vdW-DF run on BaIn2O4 (space group P21/m), +1.6% biaxial strain in the (100) plane, other dimensions held finished: theoretical bandgap energy = 2.19 eV; vs expt.: unstrained BaIn2O4 (monoclinic, P21/c): band gap 2.8 eV (powder, diffuse reflectance)
PBEsol+DMFT run on NdNiO2 (space group P4/mmm) finished: max. long-lived d moment (PM state) = 0.725 Bohr magnetons, instantaneous d-shell moment (maximum over sites) = 1.078 Bohr magnetons, quasiparticle mass enhancement factor m*/mb = 8.849
SevenNet-0+D3(BJ) (machine-learned potential) run on monoclinic Cd4HgS4Te (space group #8), (001)-plane biaxial strain: -0.8% finished: strain-induced change in total energy = 0.503 meV per atom, ⟨σ∥⟩ (tension positive) = -0.374 GPa
TM run on monoclinic Ag2CdSiSe2Te2 (space group #7) (remark: doubtful: it includes the strain energy of another functional's geometry) finished: formation enthalpy = -0.15 eV per atom
r2SCAN meta-GGA run on orthorhombic Ti6Co5Ir (space group #71), +2% [010] uniaxial strain finished: average volume per atom = 13.8 Å3/atom
r2SCAN+D3(BJ) run on SeO2 (space group P42/mbc), -2.4% uniaxial strain along [100] finished: 50th-percentile optical transition energy = 7.225 eV, strain-induced change in total energy = 0.816 meV per atom, uniaxial stress (tension positive) = -0.584 GPa
LAK run on orthorhombic Pd3Cu3Au2 (space group #65), (001)-plane biaxial strain: +2% finished: D(E) averaged from about 0.2 eV below to about 0.2 eV above EF = 0.369 states/eV per atom
HSE06 hybrid DFT run on orthorhombic Cs4AuH3 (space group #69), Fmmm ordering finished: theoretical bandgap energy = 2.58 eV
r2SCAN meta-GGA run on orthorhombic Ti3Ta2NbGe4 (space group #38), (001)-plane biaxial strain: +2% finished: D(E) averaged from about 0.2 eV below to about 0.2 eV above EF = 0.347 states/eV per atom, strain-induced change in total energy = 11.69 meV per atom, ⟨σ∥⟩ (tension positive) = 5.765 GPa
PET-OMat-S (machine-learned potential) run on cubic Au2Sn (space group #225) finished: vL (polycrystal) = 2.513 km s⁻¹, transverse sound velocity vt of the polycrystalline aggregate = 0.763 km s⁻¹, Debye temperature from elastic wave velocities = 91.11 K
HSE06 hybrid DFT run on Sc2AsSe (space group Pmmn) finished: Debye temperature from elastic wave velocities = 417.8 K
HSE06 hybrid DFT run on triclinic Y4In3GaO12 (space group #2) (remark: doubtful: it includes the strain energy of another functional's geometry) finished: formation enthalpy = -2.72 eV per atom
LMBJ run on Na2SeS (space group P63mc), -1.6% biaxial strain in the (10-10) plane (remark: doubtful) finished: direction-averaged hole mass mh (harmonic mean) = 1.271 m_e
optB88-vdW run on tetragonal LaFeSi (space group #129), (100)-plane biaxial strain: -3% finished: average volume per atom = 19.1 Å3/atom
r2SCAN meta-GGA run on Hg3Zn2S5 (space group Cm) finished: conduction-band effective mass = 0.09 m_e
DFT (PBEsol) run on A15 Mo3Pt, (001)-plane biaxial strain: +1% finished: theoretical bandgap energy = 0.00 eV; vs expt.: unstrained Mo3Pt (A15, Pm-3n): band gap 0 eV (a metal, no gap)
DFT (PBEsol) run on Sc5IrGa2 (space group I4/mmm) finished: bulk modulus B = 95 GPa
r2SCAN meta-GGA run on hexagonal La6FeBi2 (space group #189) finished: net magnetization = 0.33 μB/atom
PET-OMAD-S (machine-learned potential) run on rhombohedral Cd4MgSTe4 (space group #160) finished: bulk modulus B = 41 GPa
HSE06+D3(BJ) run on orthorhombic B4NP2As (space group #25), pressure: 3 GPa finished: average volume per atom = 12.9 Å3/atom
MACE-MPA-0 (machine-learned potential) run on Mg2ZnGeO4 (space group C2/m) finished: polycrystalline shear modulus in the Voigt-Reuss-Hill approximation = 53.45 GPa, Hill-averaged Young's modulus = 142.0 GPa, Poisson's ratio (Hill) = 0.329, vL (polycrystal) = 6.595 km s⁻¹, transverse sound velocity vt of the polycrystalline aggregate = 3.333 km s⁻¹, Debye temperature from elastic wave velocities = 503.1 K
rev-vdW-DF2 run on trigonal WNb2S3Se3 (space group #156) finished: average volume per atom = 19.8 Å3/atom
r2SCAN meta-GGA run on tetragonal Fe3GaCd2 (space group #123) (remark: without LO-TO splitting) finished: maximum zone-center phonon frequency (no LO-TO splitting) = 244 cm⁻¹
r2SCAN meta-GGA run on tetragonal CrPd3 (space group #139), pressure: 10 GPa finished: cell parameter a = 3.853 Å, lattice constant c = 15.18 Å, crystal density = 10.94 g/cm^3, mean nearest-neighbour distance = 2.698 Å, shortest Cr–neighbor distance in the first coordination shell = 2.698 Å, maximum first-shell Cr–neighbour separation r_max = 2.724 Å
DFT-LDA run on tetragonal TiPdAu (space group #107), under uniaxial strain of -3% in the [110] direction, other dimensions fixed finished: D(E) averaged from about 0.2 eV below to about 0.2 eV above EF = 0.524 states/eV per atom, mean Fermi velocity ⟨vF⟩ = 3.653 10⁵ m/s, strain-induced change in total energy = 16.82 meV per atom, uniaxial stress (tension positive) = -12.39 GPa
r2SCAN meta-GGA run on monoclinic Na2Li2ZrS2O2 (space group #12) finished: formation enthalpy = -2.04 eV per atom
WC run on orthorhombic Pt2NiCu9 (space group #65), (001)-plane biaxial strain: +3% finished: theoretical bandgap energy = 0.00 eV
DFT-LDA run on cubic Cs3PoF (space group #221) finished: bulk modulus B = 26 GPa
mBEEF run on orthorhombic Pb2Ti2O5 (space group #47) (remark: doubtful: it includes the strain energy of another functional's geometry) finished: formation enthalpy = -2.19 eV per atom
DFT (PBEsol) run on Cr3Si-type trimolybdenum silicide finished: average volume per atom = 14.4 Å3/atom; vs expt.: volume 14.64 Å³/atom (diffraction)
r2SCAN+D3(BJ) run on orthorhombic B3N2P (space group #42), pressure: 2 GPa finished: average volume per atom = 10.9 Å3/atom
DFT (PBEsol) run on CuAu-type NiPt finished: average volume per atom = 12.8 Å3/atom